Simulation summary

GW (G0W0@PBE) predicts that stishovite (SiO2) (at 8 gigapascals) has a theoretical band gap of 8.3 eV. As measured, SiO2 (P42/mnm) at ambient pressure has an optical gap of 8.75 eV (single crystal, 290 K, optical absorption threshold).
PBEsol gives ordered PbZr0.5Ti0.5O3 (Pmm2, no. 25) (biaxial ε_∥ = +1%, (010) plane) an energy relative to the unstrained cell of 1.349 meV/atom and a mean in-plane stress, positive in tension of 1.837 GPa.
MACE-MPA-0 (machine-learned potential) gives TiTaGe2Si2 (F222, no. 22) (biaxial ε_∥ = +0.8%, (001) plane) an energy relative to the unstrained cell of 2.085 meV/atom and a mean in-plane stress, positive in tension of 2.705 GPa.
rigid-ion Morse (force field) predicts that Mg4GeSiO8 (P3m1) (+3% biaxial strain in the (0001) plane) has an energy relative to the unstrained cell of 11.23 meV/atom and a mean in-plane stress, positive in tension of 5.038 GPa.
LDA gives ordered Sr0.5Ca0.5Zr0.5Ti0.5O3 (P-42c, no. 112) (uniaxial strain ∥ [001]: -1%) (remark: doubtful) a mean electron mass of 1.02 m_e.
r2SCAN gives WS2 (P63/mmc, no. 194) a mean electronic relative permittivity of 11.19 and a long-wavelength refractive index (mean over directions) of 3.345. Experimentally, it has a refractive index of 3.75 (at 1550 nm, in the basal plane, spectroscopic ellipsometry). Experimentally, WS2 (3R, R3m) has an electronic permittivity of 6.8 (along c, from reflectance at 0.83 um, at liquid-nitrogen temperature).
MACE-MPA-0 (machine-learned potential) predicts that a sheet of NbTeSe (remark: without LO-TO splitting) has a top optical phonon of 269 cm-1.
r2SCAN gives Cd2SbNbAs4 (Pmm2, no. 25) a lowest optical phonon at the zone centre (negative if imaginary) of 33.72 cm⁻¹.